Calculated properties

| Crystal | Symmetry | System | Theory | Mean atomic volume [Å³ per atom] | measured |
|---|---|---|---|---|---|
| Na2RhO2F | P-3m1 | - | r²SCAN+D3(BJ) | 10.9 | - |
| Sc2MoO6 | I-42m | - | r²SCAN | 12.1 | - |
| GeSi3 | Pmma | +2% [100] uniaxial strain | SevenNet-l3i5 (machine-learned potential) | 21.4 | - |
| Mg2SnGeO6 | C2/m | - | WC | 10.3 | - |
| EuGe2-type barium silicide | - | - | GGA-PBEsol | 24.5 | volume = 25.20 Å³/atom (diffraction) |
| tetragonal LiYO2 | I41/amd | - | mBEEF | 12.9 | LiYO2 (P21/c): volume = 12.87 Å³/atom (diffraction) |
| InGaAsBi | P3m1 | - | GGA-PBEsol | 29.8 | - |
| TiMoNi | I4mm | - | SevenNet-0 (machine-learned potential) | 14.2 | - |
| LaAuS2 | Pnnm | - | BEEF-vdW | 26.3 | - |
| InGa2P2Sb | Cm | - | SG4 | 24.4 | - |
| tricopper phosphide | P6322 | - | GGA-PBEsol | 13.6 | Cu3P (P63cm): volume = 12.48 Å³/atom (diffraction) |
| MnCoNi3 | Cm | - | MACE-MPA-0 (machine-learned potential) | 11.4 | - |
| BaCuCrAs2 | I-4m2 | - | GGA-PBEsol | 20.8 | - |
| hafnium(IV) oxide | C2/m | - | GGA-PBEsol | 14.4 | HfO2 (P21/c): volume = 11.53 Å³/atom (diffraction) |
| wurtz-kesterite CZSiS | - | under biaxial strain of -1.5% in the (001) plane | r²SCAN+D4 | 17.4 | unstrained Cu2ZnSiS4 (Pmn21): volume = 18.26 Å³/atom (296 K, diffraction) |
| InGaNBi | P3m1 | - | HSE12s | 23.1 | - |